Calculated properties

Q: What does PBEsol+U give for O3-LiCoO₂ (+2% (0001) biaxial strain)?
A: The mean clamped-ion dielectric constant is 6.085 and the directionally averaged long-wavelength refractive index is 2.467.

Q: What does PBE give for CdZnSSe (No. 156) (remark: doubtful)?
A: The mean clamped-ion dielectric constant is 6.758.

Experiment gives unstrained TiO2 (anatase, I41/amd) a refractive index of 2.6 (at 589 nm, single listed index). Experiment gives unstrained TiO2 (rutile, P42/mnm) an electronic permittivity of 7.37 (weighted mean over directions).
Task: estimate the PBEsol+U result for TiO₂ (No. 62) ([100]–[010] shear strain: +2.25%).
Answer: mean clamped-ion dielectric constant 4.076 and directionally averaged long-wavelength refractive index 2.019

Q: What does PBEsol give for T2-phase NaNbO₃?
A: The mean clamped-ion dielectric constant is 6.264.

Task: estimate the r2SCAN+D3(BJ) result for SnSiO₄ (No. 65) (+0.8% (100) biaxial strain).
Answer: mean clamped-ion dielectric constant 3.918

Task: estimate the PBE result for CdZnTe2 (P-4m2) (remark: doubtful).
Answer: mean clamped-ion dielectric constant 9.368 and directionally averaged long-wavelength refractive index 3.061

Q: What does PBEsol give for TiSiO₄ (No. 65) (+1.5% [001] uniaxial strain) (remark: doubtful)?
A: The mean clamped-ion dielectric constant is 5.741.

Task: estimate the PBEsol result for anti-Ruddlesden–Popper Ca₄Bi₂O ([001] axis strained by +3%, remaining dimensions unchanged) (remark: doubtful).
Answer: mean clamped-ion dielectric constant 11.78 and directionally averaged long-wavelength refractive index 3.432

Task: estimate the PBEsol result for YAl₂N₃ (No. 156).
Answer: mean clamped-ion dielectric constant 6.176

Task: estimate the r2SCAN+D3(BJ) result for MgSc₂GeO₆ (No. 14).
Answer: mean clamped-ion dielectric constant 4.225 and directionally averaged long-wavelength refractive index 2.055

Q: What does PBE give for HfZrO₄ (No. 115) (+1.6% (001) biaxial strain)?
A: The mean clamped-ion dielectric constant is 5.286, the directionally averaged long-wavelength refractive index is 2.299 and the optical anisotropy Δn (ne − no) is -0.174.

In experiments on SiC (4-layer polytype, P63mc) at ambient pressure, the electronic permittivity is 6.78 (along c, fit to measured refractive indices).
Task: estimate the AM05 result for 4H-SiC (No. 186) (at p = 9 GPa).
Answer: mean clamped-ion dielectric constant 7.104

Task: estimate the PBEsol result for Y2ScInN4 (P2/m) (-1.6% biaxial strain in the (001) plane) (remark: doubtful).
Answer: mean clamped-ion dielectric constant 10.26 and directionally averaged long-wavelength refractive index 3.203

In the lab, ZnTe (F-43m) shows an electronic permittivity of 7.4 and a refractive index of 2.99 (cubic, at 633 nm).
Task: estimate the PBE result for ZnTe (remark: doubtful).
Answer: mean clamped-ion dielectric constant 9.065 and directionally averaged long-wavelength refractive index 3.011

Q: What does PBE give for Li7Ag2N3 (R-3m) (remark: doubtful)?
A: The mean clamped-ion dielectric constant is 7.594.

Task: estimate the PBE+D3(BJ) result for AlBNP (No. 187) ([1-100]–[11-20] shear strain: +3%) (remark: doubtful).
Answer: mean clamped-ion dielectric constant 11.29

Task: estimate the r²SCAN result for α-LiAlO₂ (+2.4% (0001) biaxial strain).
Answer: mean clamped-ion dielectric constant 2.951

Q: What does PBE give for Li₂SnN₂ (No. 164) (+0.5% [0001] uniaxial strain)?
A: The mean clamped-ion dielectric constant is 6.193, the directionally averaged long-wavelength refractive index is 2.489 and the optical anisotropy Δn (ne − no) is -0.293.

Q: What does PBE+D3(BJ) give for GaB3N2P2 (Pmm2) (remark: doubtful)?
A: The mean clamped-ion dielectric constant is 10.98 and the directionally averaged long-wavelength refractive index is 3.314.

Q: What does PBE give for Al₃PAsSb (No. 156) (remark: doubtful)?
A: The mean clamped-ion dielectric constant is 10.15.

Q: What does PBEsol give for YSc₂InN₄ (No. 139) (remark: doubtful)?
A: The mean clamped-ion dielectric constant is 10.35 and the directionally averaged long-wavelength refractive index is 3.217.

As measured, unstrained Li2SiO3 (Cmc21) has a refractive index of 1.584 (at 589 nm, least principal value).
Task: estimate the PBE result for Li₂SiO₃ (No. 36) (ε_biax = -2.4% in the (100) plane, all other strains zero).
Answer: mean clamped-ion dielectric constant 2.743 and directionally averaged long-wavelength refractive index 1.656

Q: What does PBEsol give for rock-salt CsH (Fm-3m)?
A: The mean clamped-ion dielectric constant is 3.296.

In experiments on PbZr0.5Ti0.5O3 (alloy, P4mm), the refractive index is 2.54 (film, ellipsometry at 633 nm). In experiments on PbZr0.5Ti0.5O3 (perovskite, P4mm), the electronic permittivity is 5.64 (film, spectroscopic ellipsometry).
Q: What does PBEsol give for Pb₂ZrTiO₆ (No. 25)?
A: The mean clamped-ion dielectric constant is 6.537 and the directionally averaged long-wavelength refractive index is 2.557.

Q: What does PBEsol give for LiCaP (No. 189) (+2% (0001) biaxial strain) (remark: doubtful)?
A: The mean clamped-ion dielectric constant is 8.459 and the directionally averaged long-wavelength refractive index is 2.908.

Q: What does PBEsol give for MgCdZnSe₃ (No. 156) (remark: doubtful)?
A: The mean clamped-ion dielectric constant is 6.654 and the directionally averaged long-wavelength refractive index is 2.580.

Experimentally, Si3N4 (P63/m) has an electronic permittivity of 4.
Task: estimate the PBE result for beta-Si3N4 (P63/m).
Answer: mean clamped-ion dielectric constant 4.247

In experiments on PbFCl (P4/nmm), the refractive index is 2.15 (single crystal, at 420 nm).
Q: What does PBE give for matlockite (PbFCl)?
A: The mean clamped-ion dielectric constant is 4.596, the directionally averaged long-wavelength refractive index is 2.144 and the optical anisotropy Δn (ne − no) is -0.130.

Task: estimate the PBE result for SnSi₄C₅ (No. 119) (+0.75% (001) biaxial strain) (remark: doubtful).
Answer: mean clamped-ion dielectric constant 7.631 and directionally averaged long-wavelength refractive index 2.762

Q: What does PBE+D3(BJ) give for AlBN2 (P-6m2) (at 2 GPa)?
A: The mean clamped-ion dielectric constant is 4.865.

When unstrained GaP (zincblende, F-43m) is measured, the electronic permittivity is 9.04 and the refractive index is 3.45 (298 K).
Task: estimate the PBE result for GaP (+1.2% (001) biaxial strain).
Answer: mean clamped-ion dielectric constant 10.80 and directionally averaged long-wavelength refractive index 3.287

Experiment gives unstrained GeO2 (P42/mnm) an electronic permittivity of 4.4 (along c). Experiment gives unstrained GeO2 (tetragonal, rutile, P42/mnm) a refractive index of 2.05.
Q: What does PBE give for rutile GeO₂ (No. 136) (-1% (001) biaxial strain) (remark: doubtful)?
A: The mean clamped-ion dielectric constant is 4.518 and the directionally averaged long-wavelength refractive index is 2.126.